First-principles data

trigonal K₃NaCr₂O₈ (P-3m1), under uniaxial strain of +1% in the [0001] direction by SevenNet-0 (machine-learned potential) → energy difference ΔE with respect to the unstrained lattice 0.234 meV atom⁻¹, stress along the uniaxial loading direction (positive for tension) 0.444 GPa
monoclinic BiSb₃SeTe₅ (Cm), (001) in-plane biaxial strain of -2% by PET-MAD-S 1.6+D3(BJ) (machine-learned potential) → atomic volume 31.8 A^3/atom
rhombohedral GaIn₄P₄As (R3m) by WC → atomic volume 25.4 A^3/atom
trigonal ordered Zr₀.₅Ti₀.₅Se₂ (P-3m1) by MACE-MPA-0 (machine-learned potential) (remark: doubtful: it includes the strain energy of another functional's geometry) → formation energy -1.18 eV/atom
orthorhombic Ge₃C₂ (Imm2) by rev-vdW-DF2 → N(E) within ~0.2 eV of E_F 0.157 states/eV per atom
tetragonal MgO (P4₂/mnm), under uniaxial strain of -1% in the [001] direction by GGA-PBEsol → conduction-band effective mass 0.35 m0
tetragonal ZrGeO₄ (P-4m2) by rigid-ion Morse (force field) (remark: without LO-TO splitting) → ω_max(Γ) 1000 cm⁻¹ [experiment: ZrGeO4 (I41/a): highest zone-centre phonon 802 cm⁻¹ (powder, Raman spectroscopy)]
cubic BaTaO₃ (Pm-3m) by GGA-PBE → atomic volume 14.1 A^3/atom
monoclinic NaCrO₂ (C2/m), ε_biax = +3% in the (001) plane, all other strains zero by PBE+U → maximum site-projected spin moment 2.852 μB
PdAuAg2 (Pmm2), -3% biaxial strain in the (001) plane by GGA-PBE (remark: doubtful: the k-mesh, or the interpolation on it, may be too coarse) → N(E) within ~0.2 eV of E_F 0.291 states/eV per atom, average v_F 9.514 10⁵ m/s
orthorhombic LaPtInSi₂ (Pmm2) by GGA-PBE → D(E_F) 0.376 states/eV per atom
trigonal BeZnO₂ (P3m1), (0001) in-plane biaxial strain of +0.75% by GW (G0W0@PBE) → theoretical lowest direct bandgap 4.085 eV
monoclinic Pb₂LaPS₆ (C2/m) by GGA-PBE → theoretical band gap E_g 0.00 eV
monoclinic HfZrW₂S₈ (C2/m) by GGA-PBEsol → theoretical band gap E_g 0.00 eV
SnSi4C5 (I-4) by PET-OMat-S (machine-learned potential) → VRH shear modulus G 154.9 GPa, Hill Young's modulus E_H 363.8 GPa, C11 361.7 GPa, C12 80.24 GPa, C13 114.2 GPa, C33 335.5 GPa
monoclinic ordered CdS₀.₅Se₀.₅ (C2/m) by GGA-PBEsol → formation energy -0.51 eV/atom
Ag2PbGeSe4 (Ama2) by MACE-MPA-0 (machine-learned potential) (remark: without LO-TO splitting) → ω_max(Γ) 237 cm⁻¹
cubic perovskite BaZrO₃, under uniaxial strain of +1.5% in the [001] direction by GGA-PBE → theoretical lowest direct bandgap 3.347 eV [experiment: unstrained BaZrO3 (cubic perovskite, Pm-3m): smallest direct gap 5.3 eV (Gamma-Gamma)]
InGaTe₃, two-dimensional structure by HSE03 (remark: doubtful) → IP 5.73 eV
cubic PbSbO₃ (Pm-3m) by SCAN → atomic volume 14.3 A^3/atom
hexagonal PbZnSe₂ (P6₃mc) by GGA-PBEsol → mass per unit volume 6.155 g/cm³, mean nearest-neighbor separation 2.560 Å, a 4.054 Å, lattice constant c 16.32 Å, ⟨d_NN⟩ (Pb site, 4-fold coordination) 2.954 Å
cubic ScN by GGA-PBE → formation energy -1.93 eV/atom [experiment: formation enthalpy -68 kcal/mol (298 K)]
orthorhombic ordered TiSi₀.₅Ge₀.₅ (Pmmm), (001) in-plane biaxial strain of +0.5% by GGA-PBE → atomic volume 15.5 A^3/atom
orthorhombic ScPb₂TaO₆ (Imm2), Pmm2-ordered, unlike-pair fraction 100% by r²SCAN → theoretical band gap E_g 3.24 eV
rhombohedral CdCO₃ (R-3c), using the ZnCO₃ cell parameters by GGA-PBE → mean nearest-neighbor separation 1.451 Å, ⟨d_NN⟩ (Cd site, 6-fold coordination) 2.157 Å
V6SiAs (Pm-3), -1% uniaxial strain along [001] by PET-OMAD-S (machine-learned potential) → atomic volume 12.6 A^3/atom
orthorhombic CdCoV₂O₇ (Ima2) by PBE+U → a 6.970 Å, cell parameter along the b axis 9.936 Å, lattice constant c 7.310 Å
trigonal Se (P3₁21), (0001) in-plane biaxial strain of -1% by r2SCAN+D3(BJ) (remark: doubtful: it relaxed to a cell whose proportions differ from the given one's by over 8%) → energy difference ΔE with respect to the unstrained lattice 0.635 meV atom⁻¹, avg. in-plane stress (+ = tension) -0.214 GPa
Ru, (0001) in-plane biaxial strain of -1% by CHGNet 0.3.0 (machine-learned potential) → atomic volume 13.9 A^3/atom [experiment: unstrained Ru (P63/mmc): volume 13.57 Å³/atom (diffraction)]
TiAl2 (Fm-3m), on the lattice of PtAl2 by GGA-PBE → theoretical band gap E_g 0.00 eV
wurtzite ZnTe (P63mc) by SevenNet-0 (machine-learned potential) → C44 13.74 GPa
monoclinic ordered Ge₁.₅Si₁.₅N₄ (C2), (001) in-plane biaxial strain of +3% by PBE+D3 → theoretical lowest direct bandgap 2.564 eV